First-principles data

stumpflite (PtSb) was studied in LAK, where its density of states N(E) averaged over approximately E_F ± 0.2 eV equals 0.462 states/eV per atom and its average band velocity magnitude at E_F equals 7.376 10⁵ m/s.

IrO2 (iridium oxide) in P42/mnm, no. 136 (P = 3 GPa) was studied in r²SCAN, where its density of states N(E) averaged over approximately E_F ± 0.2 eV equals 0.465 states/eV per atom.

ScAg2In in Fm-3m was studied in LDA (VWN)+SOC, where its density of states N(E) averaged over approximately E_F ± 0.2 eV equals 0.394 states/eV per atom and its average band velocity magnitude at E_F equals 6.135 10⁵ m/s.

C15 HfW2 in Fd-3m (+0.5% uniaxial strain along [111]) was studied in GGA-PBEsol, where its density of states N(E) averaged over approximately E_F ± 0.2 eV equals 0.434 states/eV per atom, its orientationally averaged unscreened plasma frequency equals 4.731 eV, its Drude plasma frequency for light polarized in the basal plane equals 4.735 eV, its Drude ħω_p (c-axis component) equals 4.721 eV, its orientationally averaged ρλ figure of merit equals 14.63 10⁻¹⁶ Ω m² and its product of resistivity and electron mean free path in the ab plane equals 14.61 10⁻¹⁶ Ω m².

Within r2SCAN+SOC, MoPt in Pmma is found to have a density of states N(E) averaged over approximately E_F ± 0.2 eV of 0.653 states/eV per atom, an average band velocity magnitude at E_F of 3.872 10⁵ m/s, an orientationally averaged unscreened plasma frequency of 5.037 eV and an orientationally averaged ρλ figure of merit of 10.06 10⁻¹⁶ Ω m².

WC-type NbN (uniaxially strained by +1% along [11-20]) was studied in GGA-PBE, where its density of states N(E) averaged over approximately E_F ± 0.2 eV equals 0.116 states/eV per atom, its elastic strain energy equals 1.637 meV atom⁻¹ and its uniaxial stress σ (positive in tension) equals 4.767 GPa.

Within GGA-PBEsol, L12 ScAl3 in Pm-3m is found to have a density of states N(E) averaged over approximately E_F ± 0.2 eV of 0.316 states/eV per atom, an average band velocity magnitude at E_F of 7.516 10⁵ m/s, an orientationally averaged unscreened plasma frequency of 5.754 eV and an orientationally averaged ρλ figure of merit of 13.12 10⁻¹⁶ Ω m².

Within GGA-PBE, BaPb2As2 (barium lead arsenide) in P-3m1, no. 164 (with the lattice vectors of BaCd2As2) is found to have a density of states N(E) averaged over approximately E_F ± 0.2 eV of 0.227 states/eV per atom.

In2PSb in R3m (on the lattice of In2PAs) was studied in GGA-PBE, where its density of states N(E) averaged over approximately E_F ± 0.2 eV equals 0.037 states/eV per atom.

Ba2N (barium nitride) in R-3m, no. 166 (P = 0.5 GPa) was studied in r²SCAN, where its density of states N(E) averaged over approximately E_F ± 0.2 eV equals 0.530 states/eV per atom, its average band velocity magnitude at E_F equals 3.088 10⁵ m/s, its orientationally averaged unscreened plasma frequency equals 2.140 eV, its Drude plasma frequency for light polarized in the basal plane equals 2.578 eV, its Drude ħω_p (c-axis component) equals 0.666 eV and its orientationally averaged ρλ figure of merit equals 36.41 10⁻¹⁶ Ω m².

Within revPBE, TiWAlC in P-6m2 (on the lattice of HfWAlC) is found to have a density of states N(E) averaged over approximately E_F ± 0.2 eV of 0.540 states/eV per atom.

Within revPBE, cubic ZrC (shear strain of +3.38% between the [110] and [001] directions) is found to have a density of states N(E) averaged over approximately E_F ± 0.2 eV of 0.155 states/eV per atom, an average band velocity magnitude at E_F of 5.421 10⁵ m/s, an orientationally averaged unscreened plasma frequency of 3.250 eV, an orientationally averaged ρλ figure of merit of 30.14 10⁻¹⁶ Ω m², an elastic strain energy of 7.195 meV atom⁻¹ and a shear stress of 5.164 GPa.

Within r²SCAN, B1 InSe is found to have a density of states N(E) averaged over approximately E_F ± 0.2 eV of 0.483 states/eV per atom, an average band velocity magnitude at E_F of 8.455 10⁵ m/s, an orientationally averaged unscreened plasma frequency of 6.544 eV and an orientationally averaged ρλ figure of merit of 10.83 10⁻¹⁶ Ω m².

Within GGA-PBE, AlB2-type TiB2 (-1.5% biaxial strain parallel to (0001)) is found to have a density of states N(E) averaged over approximately E_F ± 0.2 eV of 0.125 states/eV per atom.

intermetallic TiNb2 in P-3m1, no. 164 (with the lattice vectors of TiW2) was studied in LDA, where its density of states N(E) averaged over approximately E_F ± 0.2 eV equals 1.309 states/eV per atom and its average band velocity magnitude at E_F equals 2.990 10⁵ m/s.

orthorhombic OsB2 (-1.2% biaxial strain parallel to (010)) was studied in GGA-PBE, where its density of states N(E) averaged over approximately E_F ± 0.2 eV equals 0.197 states/eV per atom, its elastic strain energy equals 5.682 meV atom⁻¹ and its mean in-plane stress σ_∥ (positive = tensile) equals -8.320 GPa.

body-centered cubic Li (-1.6% biaxial strain parallel to (001)) was studied in rev-vdW-DF2, where its density of states N(E) averaged over approximately E_F ± 0.2 eV equals 0.485 states/eV per atom, its average band velocity magnitude at E_F equals 8.326 10⁵ m/s, its orientationally averaged unscreened plasma frequency equals 6.691 eV, its Drude plasma frequency for light polarized in the basal plane equals 6.707 eV, its Drude ħω_p (c-axis component) equals 6.657 eV and its orientationally averaged ρλ figure of merit equals 9.470 10⁻¹⁶ Ω m². Experiment gives unstrained Li (Im-3m) a plasma energy of 6.4 eV (by fitting optical data) and a plasma energy of 6.4 eV (Drude fit to optical data).

infinite-layer CaCuO2 was studied in GGA-PBE, where its density of states N(E) averaged over approximately E_F ± 0.2 eV equals 0.174 states/eV per atom, its average band velocity magnitude at E_F equals 6.727 10⁵ m/s, its orientationally averaged unscreened plasma frequency equals 4.192 eV, its Drude plasma frequency for light polarized in the basal plane equals 5.117 eV, its Drude ħω_p (c-axis component) equals 0.583 eV and its orientationally averaged ρλ figure of merit equals 18.93 10⁻¹⁶ Ω m².

CsCl-type RhAl (uniaxial strain ∥ [111]: -1.5%, transverse dimensions constant) was studied in GGA-PBEsol, where its density of states N(E) averaged over approximately E_F ± 0.2 eV equals 0.249 states/eV per atom, its average band velocity magnitude at E_F equals 5.383 10⁵ m/s, its orientationally averaged unscreened plasma frequency equals 4.938 eV, its Drude plasma frequency for light polarized in the basal plane equals 4.942 eV, its Drude ħω_p (c-axis component) equals 4.930 eV and its orientationally averaged ρλ figure of merit equals 16.99 10⁻¹⁶ Ω m².

C15 TaV2 in Fd-3m (+3% biaxial strain in the (001) plane) was studied in GGA-PBEsol, where its density of states N(E) averaged over approximately E_F ± 0.2 eV equals 1.186 states/eV per atom, its orientationally averaged unscreened plasma frequency equals 3.159 eV, its Drude plasma frequency for light polarized in the basal plane equals 3.049 eV, its Drude ħω_p (c-axis component) equals 3.369 eV, its orientationally averaged ρλ figure of merit equals 10.49 10⁻¹⁶ Ω m² and its product of resistivity and electron mean free path in the ab plane equals 11.38 10⁻¹⁶ Ω m².

antifluorite Mg2Sn in Fm-3m, no. 225 (P = 1 GPa) was studied in LAK, where its density of states N(E) averaged over approximately E_F ± 0.2 eV equals 0.056 states/eV per atom.

Within GGA-PBE, B2 HfRu is found to have a density of states N(E) averaged over approximately E_F ± 0.2 eV of 0.230 states/eV per atom, an average band velocity magnitude at E_F of 6.894 10⁵ m/s, a Voigt–Reuss–Hill shear modulus of 97.96 GPa, an E_Hill of 252.2 GPa, a second-order elastic constant C11 of 374.7 GPa and a second-order elastic constant C12 of 108.5 GPa.

Within r²SCAN, intermetallic TiRhCoAl in P4mm, no. 99 is found to have a density of states N(E) averaged over approximately E_F ± 0.2 eV of 0.584 states/eV per atom, an average band velocity magnitude at E_F of 2.900 10⁵ m/s, an orientationally averaged unscreened plasma frequency of 3.370 eV, a Drude plasma frequency for light polarized in the basal plane of 3.836 eV, a Drude ħω_p (c-axis component) of 2.156 eV and an orientationally averaged ρλ figure of merit of 14.60 10⁻¹⁶ Ω m².

Within GGA-PBE, rocksalt LaTe in Fm-3m, no. 225 (P = 4.5 GPa) is found to have a density of states N(E) averaged over approximately E_F ± 0.2 eV of 0.657 states/eV per atom, an average band velocity magnitude at E_F of 6.724 10⁵ m/s, an orientationally averaged unscreened plasma frequency of 5.100 eV and an orientationally averaged ρλ figure of merit of 13.46 10⁻¹⁶ Ω m².

Cu in Fm-3m (at 1.5 GPa) was studied in r²SCAN, where its density of states N(E) averaged over approximately E_F ± 0.2 eV equals 0.285 states/eV per atom, its average band velocity magnitude at E_F equals 11.42 10⁵ m/s, its orientationally averaged unscreened plasma frequency equals 9.287 eV and its orientationally averaged ρλ figure of merit equals 6.546 10⁻¹⁶ Ω m². Experimentally, Cu (Fm-3m) at ambient pressure has a plasma energy of 9.3 eV (optical constants).

silver subfluoride (Ag2F) in P-3m1 was studied in r²SCAN, where its density of states N(E) averaged over approximately E_F ± 0.2 eV equals 0.112 states/eV per atom, its orientationally averaged unscreened plasma frequency equals 4.782 eV, its Drude plasma frequency for light polarized in the basal plane equals 5.631 eV, its Drude ħω_p (c-axis component) equals 2.277 eV, its orientationally averaged ρλ figure of merit equals 23.48 10⁻¹⁶ Ω m² and its product of resistivity and electron mean free path in the ab plane equals 16.98 10⁻¹⁶ Ω m².

hexagonal close-packed Y ((11-20)-plane biaxial strain: +1.5%, cell clamped out of plane) was studied in PBEsol+SOC, where its density of states N(E) averaged over approximately E_F ± 0.2 eV equals 2.002 states/eV per atom and its average band velocity magnitude at E_F equals 2.522 10⁵ m/s.

Within GGA-PBEsol, rocksalt TaC in Fm-3m, no. 225 (P = 4 GPa) is found to have a density of states N(E) averaged over approximately E_F ± 0.2 eV of 0.308 states/eV per atom, an average band velocity magnitude at E_F of 9.724 10⁵ m/s, an orientationally averaged unscreened plasma frequency of 8.352 eV and an orientationally averaged ρλ figure of merit of 6.911 10⁻¹⁶ Ω m². In experiments on TaC (Fm-3m) at ambient pressure, the plasma energy is 7.9 eV (fit to optical phase data).

Within GGA-PBE, A15 V3Sn in Pm-3n, no. 223 is found to have a density of states N(E) averaged over approximately E_F ± 0.2 eV of 1.481 states/eV per atom.

Within GGA-PBEsol, WTaSi (tungsten tantalum silicide) in Ima2, no. 46 (with the lattice vectors of HfTaSi) is found to have a density of states N(E) averaged over approximately E_F ± 0.2 eV of 0.781 states/eV per atom, an orientationally averaged unscreened plasma frequency of 3.838 eV and an orientationally averaged ρλ figure of merit of 12.59 10⁻¹⁶ Ω m².

In3BSb4 in P-43m, no. 215 was studied in LDA, where its density of states N(E) averaged over approximately E_F ± 0.2 eV equals 0.080 states/eV per atom.

Within r²SCAN, ScC2 in P6/mmm is found to have a density of states N(E) averaged over approximately E_F ± 0.2 eV of 0.326 states/eV per atom, an average band velocity magnitude at E_F of 6.770 10⁵ m/s, an orientationally averaged unscreened plasma frequency of 7.286 eV, a Drude plasma frequency for light polarized in the basal plane of 6.962 eV, a Drude ħω_p (c-axis component) of 7.895 eV and an orientationally averaged ρλ figure of merit of 7.107 10⁻¹⁶ Ω m².